MACE-MPA-0 (machine-learned potential) gives GaCuNiLa (space group R3m) (ε_[11̄00] = -1.5%, uniaxial) an average volume per atom of 19 Å³/atom.
DFT (r2SCAN) predicts that SnGe₉Si₂ (space group P3m1) has an average volume per atom of 23 Å³/atom.
TM gives NbMoPd (space group P4/nmm) an average volume per atom of 16 Å³/atom.
DFT (r2SCAN) gives YSrSi₂ (space group Amm2) an average volume per atom of 25 Å³/atom.
DFT (r2SCAN) gives Ga₃In₄Sb₃As₄ (space group R3m) an average volume per atom of 29 Å³/atom.
DFT (r2SCAN) predicts that B₃As₂Sb (space group Imm2) has an average volume per atom of 15 Å³/atom.
r2SCAN+rVV10 predicts that MoYRa₂O₆ (space group Fm3̄m) (-1.5% equibiaxial strain in (001)) has an average volume per atom of 15 Å³/atom.
DFT (LDA) predicts that LaSi₂NbO₈ (space group I4̄m2) has an average volume per atom of 12 Å³/atom.
rVV10 gives Hf₃S₄Te₂ (space group P3m1) an average volume per atom of 25 Å³/atom.
SevenNet-l3i5 (machine-learned potential) gives TlYSe₂ (space group R3̄m) an average volume per atom of 30 Å³/atom.
PET-MAD-S 1.6 (machine-learned potential) gives MgZn4Te5 (space group I-4m2) an average volume per atom of 29 Å³/atom.
HSE12 predicts that HfYB₄ (space group P6/mmm) has an average volume per atom of 11 Å³/atom.
hybrid DFT (HSE06) predicts that AlZn₃Mg₂ (space group R3̄m) (+1.6% equibiaxial strain in (0001)) has an average volume per atom of 17 Å³/atom.
rVV10 predicts that GaS (space group R-3m) (remark: doubtful: it relaxed to a cell whose proportions differ from the given one's by over 8%) has an average volume per atom of 22 Å³/atom. In the lab, GaS (P63/mmc) shows a volume of 21.57 Å³/atom (diffraction).
DFT (PBEsol) gives Ir₂MnTa (space group P4/mmm) an average volume per atom of 14 Å³/atom.
DFT (r2SCAN) gives PtBaS (space group P6₃/mmc) an average volume per atom of 24 Å³/atom.
PET-OMat-S (machine-learned potential) gives ordered Mg₀.₄Hg₀.₄Zn₀.₂Te (space group R3m) an average volume per atom of 34 Å³/atom.
DFT (PBEsol) predicts that ErPdBi (space group F-43m) has an average volume per atom of 24 Å³/atom.
PET-OMAD-S (machine-learned potential) predicts that alpha-tin(II) sulfide (under 3 GPa) has an average volume per atom of 22 Å³/atom. When SnS (Pnma) at ambient pressure is measured, the volume is 24.31 Å³/atom (diffraction).
DFT (LDA) gives AgMgCl₃ (space group P3̄1m) (+1.2% equibiaxial strain in (112̄0)) an average volume per atom of 21 Å³/atom.
DFT (r2SCAN) gives Ca₄PI₅ (space group C2/m) an average volume per atom of 36 Å³/atom.
DFT (LDA) predicts that barium metatantalate (space group P3̄1m) has an average volume per atom of 15 Å³/atom.
PET-MAD-S 1.6 (machine-learned potential) predicts that MgLuAlO4 (space group Imma) (+2% uniaxial strain along [010]) has an average volume per atom of 12 Å³/atom.
vdW-DF-cx gives LiMgPdSn-type CoFeVSi an average volume per atom of 11 Å³/atom.